Compound; Symmetry; Case; Method; Remark; Result; experiment
TaNbPt₂Au₈; #12; -; r²SCAN; -; electronic DOS in a window of about ±0.4 eV centered on the Fermi energy 0.640 states/eV per atom; -
Na₂PdH₆; #225; -; r2SCAN+D3(BJ); -; "min. optical phonon freq. at Γ (imag. as negative) 154.2 1/cm; average high-frequency dielectric constant 3.393; direction-averaged n(0) 1.842; birefringence Δn (n_e − n_o) 0.000"; -
Ti3MoRu2; P4/mmm; -; r²SCAN; -; "ρ_calc 8.236 g/cm3; mean nearest-neighbor separation 2.673 Å; cell parameter a 3.083 Å; cell parameter along the c axis 9.372 Å; ⟨d_NN⟩ (Ti site, 8-fold coordination) 2.682 Å"; -
CsCl-type VRu; -; (111) in-plane biaxial strain of -1%; GGA-PBEsol; -; V/N 13 Å³ per atom; unstrained VRu (Pm-3m): volume 13.50 Å³/atom (diffraction)
AgLi2PS4; I-42m; -; r²SCAN; -; formation energy from the elements -0.8 eV atom⁻¹; -
HfPdCuGe₂; #119; -; HSE03; -; theoretical electronic band gap 0.0 eV; -
La2ZnHfO6; R-3; -; r²SCAN; -; V/N 13 Å³ per atom; -
alpha-cristobalite germanium oxide; -; -; revM06; -; theoretical electronic band gap 7.6 eV; GeO2 (rutile, P42/mnm): band gap 4.68 eV (10 K, optical absorption)
CuTaO3; R-3c; -; GGA-PBEsol; -; formation energy from the elements -2.1 eV atom⁻¹; -
BeCdSn₂SbAs₃; #8; -; PBEsol+D3; doubtful: it includes the strain energy of another functional's geometry; formation energy from the elements -0.1 eV atom⁻¹; -
HfAu₂CuZn₂; #12; -; GGA-PBEsol; -; V/N 16 Å³ per atom; -
Ba₂CdO₃; #15; -; r²SCAN; -; ⟨d_NN⟩ (Cd site, 4-fold coordination) 2.183 Å; -
NbMo4Si; Amm2; +1% uniaxial strain along [001]; r²SCAN; -; theoretical electronic band gap 0.0 eV; -
AgNi₅; #47; cell parameters taken from AgCu₅; r²SCAN; -; "electronic DOS in a window of about ±0.2 eV centered on the Fermi energy 1.182 states/eV per atom; spin polarization ratio near the Fermi energy -74.85 %; largest local magnetic moment (spin contribution) 0.799 μB"; -
ZnC₄H₄Se₂S₂; #5; -; GGA-PBEsol; -; formation energy from the elements 0.0 eV atom⁻¹; -
Nb₂MoZn; #123; -; optB88-vdW; -; formation energy from the elements -0.1 eV atom⁻¹; -
GeSi₂; #164; -; PBEsol on HSE06 bands with spin–orbit coupling; doubtful; "electron mobility (directional average, 300 K) 1298 cm²/Vs; ab-plane electron mobility μ_e at T = 300 K 1321 cm²/Vs; c-axis electron mobility μ_n (300 K) 1251 cm²/Vs; μ_p at 300 K (isotropic average) 1303 cm²/Vs; basal-plane hole mobility at 300 K 1465 cm²/Vs"; -
Cu₂SiS₃; #44; (010) in-plane biaxial strain of -0.75%; HSE; -; theoretical electronic band gap 1.3 eV; unstrained Cu2SiS3 (phase not stated): band gap 2.56 eV
MgZn₂Ir; #225; -; r²SCAN; -; V/N 14 Å³ per atom; -
NiSn; #194; -; r²SCAN; -; "cell parameter a 3.947 Å; cell parameter along the c axis 5.041 Å; ρ_calc 8.664 g/cm3; mean nearest-neighbor separation 2.562 Å; average distance d_avg from Sn to the 6 nearest atoms 2.604 Å"; a = 4.048, c = 5.123 Å (NiAs type, 298 K)
Ni2AuIn; P4/mmm; -; GGA-PBEsol; -; "ρλ figure of merit for basal-plane transport 24.95 10⁻¹⁶ Ω m²; ρλ along the c-axis 16.52 10⁻¹⁶ Ω m²; ν_H 0.324; longitudinal sound velocity v_l (polycrystalline) 4.559 km s⁻¹; transverse wave speed c_T in a polycrystalline solid 2.328 km s⁻¹; Θ_D (elastic) 321.1 K"; -
tetragonal scheelite bismuth orthovanadate; -; -; DFT-LDA; -; V/N 12 Å³ per atom; BiVO4 (Pbcn): volume 13.51 Å³/atom (diffraction)
MgZnO₂; #187; -; GGA-PBEsol; -; "cell parameter a 3.475 Å; cell parameter along the c axis 4.281 Å; ρ_calc 4.513 g/cm3; mean nearest-neighbor separation 2.006 Å; shortest bond length from O to its first coordination sphere 2.006 Å; first-shell O bond distance (max.) 2.141 Å"; -
LiRuF₆; #149; -; r²SCAN; -; min. optical phonon freq. at Γ (imag. as negative) 127.0 1/cm; -
C₂HgN₂S₂; #12; -; DFT-LDA; -; theoretical electronic band gap 2.1 eV; -
MgSnAs₂; #33; cell parameters taken from MgGeAs₂; PET-MAD-S 1.6 (machine-learned potential); -; min. optical phonon freq. at Γ (imag. as negative) 32.33 1/cm; -
Ba₂Au₂In; #71; -; HSEsol; -; V/N 30 Å³ per atom; -
MgSc₂SiO₆; #146; -; evGW0@r2SCAN; -; theoretical lowest direct bandgap 7.924 eV; -
Co₇Ge; #225; -; MACE-MPA-0 (machine-learned potential); -; formation energy from the elements 0.0 eV atom⁻¹; -
Cs2Na2HgP2; R-3m; -; LDA (VWN); -; theoretical lowest direct bandgap 0.721 eV; -
stannite-type silver zinc tin sulfide; -; under biaxial strain of +1.5% in the (001) plane, other dimensions fixed; HSE; -; "theoretical lowest direct bandgap 1.350 eV; E_strain 3.806 meV per atom; average in-plane stress (tensile positive) 1.699 GPa"; -
La₅Ag; #123; (110) in-plane biaxial strain of +2%; HSE12s; -; "electronic DOS in a window of about ±0.2 eV centered on the Fermi energy 1.433 states/eV per atom; E_strain 3.524 meV per atom; average in-plane stress (tensile positive) 0.773 GPa"; -